Volume: theory against experiment

C4H2ON3ClF6 (P-1): calculated: r²SCAN+rVV10 11.79 Å³/atom; r²SCAN+D4 12.22 Å³/atom | expt.: 13.20 Å³/atom (296 K, diffraction)
C5H5CuN4 (Pca21): calculated: r²SCAN+rVV10 10.12 Å³/atom | expt.: 10.84 Å³/atom (298 K, diffraction)
C8H10N4Se2 (C2/c): calculated: r²SCAN+rVV10 10.52 Å³/atom | expt.: 11.21 Å³/atom (293 K, diffraction)
CsCl-type YRh: calculated: DFT-r2SCAN 19.94 Å³/atom; vdW-DF-cx 19.32 Å³/atom; DFT-HSE06 19.83 Å³/atom; DFT-PBE 20.25 Å³/atom; SevenNet-0 (machine-learned potential) 20.44 Å³/atom; DFT-PBEsol 19.35 Å³/atom; DFT (LDA) 18.84 Å³/atom; PBE0 19.83 Å³/atom | expt.: 19.77 Å³/atom (diffraction)
Ce2AuP2O (C2/m): calculated: MACE-MPA-0 (machine-learned potential) 19.74 Å³/atom; DFT-PBEsol 18.91 Å³/atom | expt.: 20.25 Å³/atom (293 K, diffraction)
C6H10Cl6O2 (P21/c): calculated: r²SCAN+rVV10 12.73 Å³/atom | expt.: 13.82 Å³/atom (200 K, diffraction)
SrP (P-62m): calculated: DFT-HSE06 28.32 Å³/atom; DFT-PBE 28.57 Å³/atom; HSE06+D3 26.87 Å³/atom; DFT-PBEsol 27.45 Å³/atom; HSEsol 27.57 Å³/atom; LAK 29 Å³/atom; DFT (LDA) 26.6 Å³/atom; DFT-r2SCAN 28.49 Å³/atom | expt.: 28.14 Å³/atom (diffraction)
LiCuP3O9 (P212121): calculated: DFT-r2SCAN 11.01 Å³/atom; r²SCAN+U 11.01 Å³/atom | expt.: 10.97 Å³/atom (diffraction)
BaCuN (C2/c): calculated: DFT-PBE 21.04 Å³/atom; r²SCAN+rVV10 20.29 Å³/atom; PET-OMat-S (machine-learned potential) 21.25 Å³/atom; DFT-PBEsol 19.95 Å³/atom; DFT-r2SCAN 20.65 Å³/atom | expt.: 20.67 Å³/atom (diffraction)
BaCuV2O7 (Pnma): calculated: r²SCAN+U 14.15 Å³/atom; DFT-r2SCAN 14.08 Å³/atom | expt.: 14.17 Å³/atom (diffraction)
TaN (P63/mmc): calculated: RPBE 11.08 Å³/atom; DFT-PBEsol 10.56 Å³/atom; DFT (LDA) 10.36 Å³/atom; DFT-r2SCAN 10.65 Å³/atom; SG4 10.61 Å³/atom; rev-vdW-DF2 10.65 Å³/atom; PET-OMAD-S (machine-learned potential) 10.43 Å³/atom; HISS 10.4 Å³/atom | expt.: 9.89 Å³/atom (diffraction)
C13H9BrO (P-1): calculated: r²SCAN+rVV10 10.45 Å³/atom | expt.: 10.97 Å³/atom (100 K, diffraction)
C26H6F10N2 (P-1): calculated: r²SCAN+rVV10 11.22 Å³/atom | expt.: 11.74 Å³/atom (100 K, diffraction)
C4H5N3I2 (P-1): calculated: r²SCAN+rVV10 13.82 Å³/atom | expt.: 14.32 Å³/atom (150 K, diffraction)
Pr3SiN3Se2 (R-3): calculated: DFT-r2SCAN 20.58 Å³/atom | expt.: 19.86 Å³/atom (diffraction)
A15 Nb3Sn: calculated: DFT-HSE06 18.43 Å³/atom; DFT-PBE 18.79 Å³/atom; PBE0 18.4 Å³/atom; MACE-MPA-0 (a learned potential that was trained on PBE), at its own relaxed structure and not DFT's 19.02 Å³/atom; DFT (LDA) 17.79 Å³/atom; DFT-PBEsol 18.15 Å³/atom; PBEsol, at 300 K with vibrations, on the crystal relaxed again in that 18.32 Å³/atom; optB88-vdW 18.73 Å³/atom | expt.: 18.33 Å³/atom (diffraction); 18.64 Å³/atom (diffraction)